DFT results

formula; space group; case; functional; computed electronic band gap [eV]; experiment
triclinic Br4C4S3; P-1, No. 2; 2 GPa; DD-r2SCANH; 3.05; -
monoclinic SSe2TeZn4; Cm, No. 8; uniaxially strained by -2.4% along [010]; HSE06@PBE; 1.62; -
L11 CoPt; -; -; LDA+SOC; 0.00; CoPt (phase not stated): band gap = 0 eV (metallic, no gap)
TiS3; P21/m; +5.4% shear strain between [100] and [010]; HSE06+D3; 0.86; unstrained TiS3 (P21/m): optical gap = 1.0 eV (rounded literature value)
cubic K3NaNb4O12 (potassium sodium niobium oxide); Im-3m, No. 229; -2.4% biaxial strain parallel to (111); r²SCAN; 1.96; -
PbHg4S3Se2; C2/m; -; HSE; 0.00; -
hexagonal FGeO3PbRb; P-6m2, No. 187; lattice parameters set to CsPbGeO3F values; GW (G₀W₀@r2SCAN); 4.88; -
monoclinic Al2As2Ga3N3; C2, No. 5; -3% biaxial strain parallel to (001); HSE; 1.54; -
orthorhombic ordered In0.4Ga0.6As; Imm2, No. 44; -; GW (G₀W₀@HSE06); 1.01; In0.4Ga0.6As (alloy, F-43m): band gap = 0.9 eV (polycrystal, direct, n-type, extrapolated to 0 K, optical absorption)
Rb2PbTe2; Ibam; +1.5% biaxial strain in the (001) plane, other dimensions held; GGA-PBEsol; 1.40; -
trigonal BInN2; P3m1, No. 156; -; GW (G₀W₀@HSE06); 2.11; -
cubic USn intermetallic; Pm-3m, No. 221; -; HSE03; 0.00; -
orthorhombic V5Rh6Ni intermetallic; Immm, No. 71; -3% strain along [100], no Poisson relaxation; r2SCAN+rVV10; 0.00; -
zircon-type ScVO4; I41/amd; -3.6% uniaxial strain along [001], other dimensions held; AM05; 2.81; unstrained ScVO4 (I41/amd): optical gap = 3.49 eV (77 K, lowest band of the luminescence excitation spectrum)
matlockite-type CaClF; -; -2.4% biaxial strain parallel to (001); mBEEF; 6.62; -
monoclinic FH3Si; P21/c, No. 14; -; DD-r2SCANH; 10.51; -